Calculations on VAu3 (Pm-3m) with HSE06 hybrid DFT yield a calculated bandgap of 0.00 eV.
Calculations on a platinum-for-palladium substitution (13-fold site) in BaCa4Pd5 (P4/mmm) (1 in every 20 substituted) with GGA-PBEsol yield an electronic density of states near the Fermi level (within about 0.4 eV) of 0.368 states/eV per atom.
With SevenNet-l3i5 (machine-learned potential), we obtain for a neutral Ca vacancy (site 1 of 2) in Ca3Mg4La (P4/mmm) (32-atom cell, from the pure elements) an E_f of 1.08 eV.
Calculations on Ti2TaB6 (P-31m) with HSE06 hybrid DFT yield an electronic density of states near the Fermi level (within about 0.4 eV) of 0.187 states/eV per atom.
With r2SCAN meta-GGA, we obtain for a chlorine-for-oxygen substitution (site 4 of 4) in LiInW2O8 (lithium indium tungstate) (C2/c) (1 in every 32 substituted) a net magnetic moment of the simulation cell (spin only) of 1 μB and a largest local magnetic moment (spin contribution) of 0.359 μB.
With r2SCAN meta-GGA, we obtain for a (001)-oriented Zr2ZnN surface (Cmcm) (thickness t = 6.6 Å) an E_vac − EF of 3.48 eV.
In experiments on HoCu2Si2 (I4/mmm), the ordered moment is 8.22 μB (for Ho, 4.2 K, neutron powder diffraction). Calculations on HoCu2Si2 (I4/mmm) with MS-B86bl yield an electronic density of states near the Fermi level (within about 0.4 eV) of 0.781 states/eV per atom, a degree of spin polarisation around EF of -69.91 % and a largest local magnetic moment (spin contribution) of 3.796 μB.
Calculations on the (11-20) surface of Mg2Cd3SeTe4 (R3m) (9.0 Å film) with TASK yield an electron affinity of 2.98 eV.
Calculations on a neutral selenium monovacancy in a sheet of Nb3Se2 (45-site supercell, μ_Nb at the Nb-rich limit) with DFT-LDA (remark: doubtful: it includes the strain energy of another functional's geometry) yield an E_f of 1.37 eV.
Calculations on a tungsten-for-titanium substitution (site 2 of 3) in HfTi3N4 (C2/m) (1 in every 18 substituted) with r2SCAN meta-GGA yield an electronic density of states near the Fermi level (within about 0.4 eV) of 0.388 states/eV per atom.
When MgGeO3 (Pbca) is measured, the optical gap is 5.68 eV (polycrystal, 295 K, diffuse reflectance). Calculations on ilmenite-type magnesium metagermanate (R-3) with M05 yield a calculated largest gap near EF of 7.222 eV and a calculated electronic gap between occupied and empty levels of 7.222 eV.
Calculations on a neutral indium monovacancy in Ni3InSn2 (P6/mmm) (36-atom supercell) with r2SCAN meta-GGA yield a mean outward displacement of first-shell atoms from the defect site of 0.045 Å and a maximum atomic displacement in the host lattice of 0.045 Å.
Calculations on the (110) surface of LaY2Cu (P4/mmm) (4.9 Å film) with r2SCAN meta-GGA yield an electronic density of states near the Fermi level (within about 0.2 eV) of 1.150 states/eV per atom.
Calculations on Si substituting for Ge in Ca3IrIn3Ge2 (P31m) (1 in 6) with r2SCAN meta-GGA yield a substitution energy E_sub of 0.43 eV.
With r2SCAN+rVV10, we obtain for the (010) surface of VCr5 (Cmmm) (18.0 Å film) a surface energy per unit area of 3.89 J/m2.
Calculations on LaNi4Si2 (I4/mcm) with DFT-LDA yield an electronic density of states near the Fermi level (within about 0.4 eV) of 0.644 states/eV per atom.
With rVV10, we obtain for a 2D sheet of CrS2 (chromium disulfide) (R3m) (layer number N = 1) a me* of 0.91 m₀.
With rSCAN, we obtain for In3GaAl4Sb7As (Pm) (remark: doubtful: it includes the strain energy of another functional's geometry) an alloy formation enthalpy from the Pm parent compounds In3GaAl4Sb8 and In3GaAl4As8 of 5.617 meV atom⁻¹.
Calculations on a (110)-oriented ScZrRuFe surface (F-43m) (thickness t = 4.5 Å) with GGA-PBEsol yield an electronic density of states near the Fermi level (within about 0.2 eV) of 1.579 states/eV per atom, a degree of spin polarisation around EF of -48.84 % and a largest local magnetic moment (spin contribution) of 1.939 μB.
With r2SCAN meta-GGA, we obtain for a tungsten-for-scandium substitution (12-fold site) in Sc4PdIn3 (P4/mmm) (W doping level: 25%) an electronic density of states near the Fermi level (within about 0.4 eV) of 0.909 states/eV per atom.
Calculations on a zinc-for-gallium substitution (site 4 of 5) in InGa5As3Sb3 (P1) (1 in every 20 substituted) with GGA-PBEsol (remark: doubtful) yield a substitution energy E_sub of 0.42 eV.
With GGA-PBEsol, we obtain for a nitrogen-for-oxygen substitution (site 1 of 5) in Sr4Ti4O11 (Pmm2) (1 in every 22 substituted) a substitution energy E_sub of 3.16 eV.
With PET-MAD-S 1.6 (machine-learned potential), we obtain for a selenium-for-arsenic substitution (site 1 of 2) in Cd2Sn2As3Sb (C2) (1 in every 12 substituted) a substitution energy E_sub of -0.46 eV.
Calculations on a (110)-oriented Al2SSe2 surface (Imm2) (thickness t = 10.8 Å) with GGA-PBEsol yield a calculated bandgap of 2.12 eV.